Computed values

1. orthorhombic tungsten iron cobalt phosphide (WFeCo<sub>2</sub>P<sub>2</sub>) in Pmn2<sub>1</sub>: DFT-PBEsol volume 11.2 Å³/atom
2. monoclinic InGa<sub>3</sub>AlP<sub>2</sub>As<sub>3</sub> in Cm: DFT (LDA) volume 22.2 Å³/atom
3. monoclinic Ga<sub>2</sub>Al<sub>2</sub>N<sub>3</sub>As in Cm: SevenNet-0 (machine-learned potential) volume 13.9 Å³/atom
4. Zn2SnSiO6 in R3: rigid-ion Morse (force field) volume 9.9 Å³/atom
5. tetragonal GaAl<sub>4</sub>As<sub>4</sub>P in I-4: SevenNet-l3i5+D3(BJ) (machine-learned potential) volume 22.2 Å³/atom
6. Zn4S3O in P3m1: MACE-MPA-0 (machine-learned potential) volume 18.2 Å³/atom
7. TiPdGe in P-62m: DFT-PBEsol volume 15.2 Å³/atom; vs measured: volume = 15.52 Å³/atom (293 K, diffraction)
8. rutile molybdenum dioxide in P4<sub>2</sub>/mnm: DFT-PBE volume 11.6 Å³/atom; vs measured: volume = 11.02 Å³/atom (diffraction)
9. HfZrN2 in P4/mmm: DFT-r2SCAN volume 11.8 Å³/atom
10. tetragonal Cs<sub>2</sub>FI in P4/mbm: DFT-PBEsol volume 39.2 Å³/atom
11. Si2C in C2221: PET-MAD-S 1.6 (machine-learned potential) volume 12.3 Å³/atom
12. metacinnabar (mercuric sulfide): Stillinger-Weber (force field) volume 25.1 Å³/atom; vs measured: volume = 25.05 Å³/atom (diffraction)
13. 4H-elemental silver: DFT (LDA) volume 16.1 Å³/atom; vs measured: volume = 18.04 Å³/atom (diffraction)
14. rhombohedral Rb<sub>4</sub>MoSe<sub>3</sub>S in R3m: DFT-PBE volume 37.4 Å³/atom
15. cubic calcium magnesium rhodium oxide (CaMgRh<sub>4</sub>O<sub>8</sub>) in F-43m: DFT-PBE volume 12.2 Å³/atom
16. Pd2GeSi in Pmn21: DFT-PBE volume 15.8 Å³/atom
17. tetragonal NbW<sub>4</sub> intermetallic in I4/mmm: DFT-PBEsol volume 16.0 Å³/atom
18. cubic yttrium magnesium zinc sulfide (Y<sub>4</sub>MgZnS<sub>8</sub>) in F-43m: rev-vdW-DF2 volume 23.9 Å³/atom
19. orthorhombic zirconium scandium gallium telluride (ZrSc<sub>5</sub>GaTe<sub>2</sub>) in Amm2: PET-OMat-S (machine-learned potential) volume 22.6 Å³/atom
20. cubic gold germanide (AuGe<sub>2</sub>) in Fm-3m: DFT (LDA) volume 19.7 Å³/atom
21. AgCuAl4 in Cmme: DFT-r2SCAN volume 15.9 Å³/atom
22. CdSb in Pbca: MACE-MPA-0+D3(BJ) (machine-learned potential) volume 28.8 Å³/atom; vs measured: volume = 28.46 Å³/atom (diffraction)
23. BiSb3Se6 in Cm: rev-vdW-DF2 volume 27.6 Å³/atom
24. HfZrSe2Te2 in C2/m: PBE+D3(BJ) volume 26.5 Å³/atom